Computed values

formula & symmetry & expt. & theory & remark & result \\
\hline
Li$_{4}$NCl & R$\bar{3}$m & - & r²SCAN+rVV10 & - & mass per unit volume 1.73 g/cm³; energy above the convex hull of competing phases -7 meV per atom; cohesive energy E$_{c}$ 3.13 eV atom⁻¹ \\
Rb$_{2}$Hf(BO$_{3}$)$_{2}$ & R$\bar{3}$m & - & DFT-r2SCAN & - & formation energy -2.84 eV atom⁻¹ \\
CoVO(AsO$_{4}$) & C2/c & - & r²SCAN+U & - & maximum spin polarization of the current over all directions 0.0 %; maximum altermagnetic splitting ΔE$_{max}$ 0.00 eV; average AM spin splitting 0.000 eV; E(lowest non-altermagnetic order) − E(lowest altermagnetic order) -12.4 meV per magnetic atom \\
Cs$_{4}$AgCl$_{5}$ & C2 & - & r²SCAN+rVV10 & - & mass per unit volume 4.24 g/cm³; cohesive energy E$_{c}$ 3.28 eV atom⁻¹ \\
Na$_{3}$GdCl$_{6}$ & P2$_{1}$/c & - & r²SCAN+rVV10 & the magnetic order is undecided & largest site-resolved magnetic moment 6.94 μ_B; magnetization 0.33 T; energy of the lowest non-ferromagnetic order relative to the ferromagnetic state 0.0 meV per magnetic atom \\
BaFeO$_{3}$ & R3m & BaFeO3 (cubic perovskite, Pm-3m): saturation moment per atom = 0.7 μB (powder, in a saturating field, magnetisation) & DFT-r2SCAN & - & magnetization M 0.30 μB per atom \\
Cs$_{2}$CrTe$_{2}$ & Ibam & - & DFT-PBE & - & largest site-resolved magnetic moment 3.58 μ_B; magnetization 0.21 T; modulus of the electron spin polarization P(E$_{F}$) 100 %; energy of the lowest non-ferromagnetic order relative to the ferromagnetic state 3 meV per magnetic atom \\
aluminium (Al) & Fm$\bar{3}$m & - & DFT-r2SCAN & - & magnetization M 0.00 μB per atom \\
Cd$_{3}$ZnSe$_{4}$ & I$\bar{4}$2m & - & DD-r²SCANH with spin-orbit coupling & - & E$_{g}$^dir − E$_{g}$ (DD-r2SCANH) 0.00 eV \\
Ra$_{2}$PdWO$_{6}$ & Fm$\bar{3}$m & - & DFT-r2SCAN & - & magnetization M 0.00 μB per atom \\
CaPbCr2O6 & Imm2 & - & DFT-r2SCAN & - & formation energy -2.21 eV atom⁻¹ \\
alpha-GeSe & Pnma & band gap = 1.1 eV (orthorhombic distorted rocksalt) & GW (G₀W₀@r²SCAN) & - & calculated band-gap energy 1.53 eV \\
CoSc$_{4}$Cl$_{5}$ & C2/m & - & DFT-HSE06 & - & calculated band-gap energy 0.90 eV \\
Cs$_{2}$SnSb$_{2}$ & Ibam & - & DFT-HSE06 & - & calculated minimum direct band gap 1.40 eV \\
RhSiB & F$\bar{4}$3m & - & DFT-r2SCAN & - & V/N 12.7 Å^3/atom \\
CsSrThF7 & Amm2 & - & DFT-HSE06 & - & magnetization M 0.00 μB per atom \\